Al2TeSe4 (I4/m, tetragonal)
functional: PBEsol+SOC
computed max. energy gap near EF: 1.321 eV
computed energy separation between the highest filled and lowest empty states: 1.321 eV

NiCr2TiO6 (R3, rhombohedral)
functional: HSE06
computed max. energy gap near EF: 3.778 eV
computed energy separation between the highest filled and lowest empty states: 3.778 eV
max. atomic spin moment ms: 2.632 μB

ZnSnO3 (Pnc2, orthorhombic)
functional: SCAN
computed max. energy gap near EF: 1.439 eV
computed energy separation between the highest filled and lowest empty states: 1.439 eV
expt.: ZnSnO3 (R-3): band gap = 3.7 eV (powder, optical absorption)

HfZrO4 (I4_1md, tetragonal), v_O^0 center (site 1 of 5), supercell of 24 atoms
functional: HSE06
computed max. energy gap near EF: 3.445 eV
computed energy separation between the highest filled and lowest empty states: 2.031 eV

MgMnBi2S4Br2 (C2/m, monoclinic), Br_S^0 center (3-fold site), supercell of 30 atoms
functional: EV93
remark: not the ground state; doubtful: the moment doesn't fit the electron count, so bands are partly filled on this k-mesh
computed max. energy gap near EF: 1.246 eV
computed energy separation between the highest filled and lowest empty states: 0.000 eV

CsVMo2O8 (P-3, trigonal)
functional: r2SCAN0
remark: doubtful
computed max. energy gap near EF: 2.731 eV

Li2AgMnCl6 (P1, triclinic), v_Cl^0 center (site 3 of 6), supercell of 30 atoms
functional: HSE06
computed max. energy gap near EF: 2.311 eV
computed energy separation between the highest filled and lowest empty states: 0.195 eV
total magnetic moment per cell: 13 μB
max. atomic spin moment ms: 4.542 μB

SnGa4O7 (Pmn2_1, orthorhombic)
functional: optB88-vdW
computed max. energy gap near EF: 2.667 eV
computed energy separation between the highest filled and lowest empty states: 2.667 eV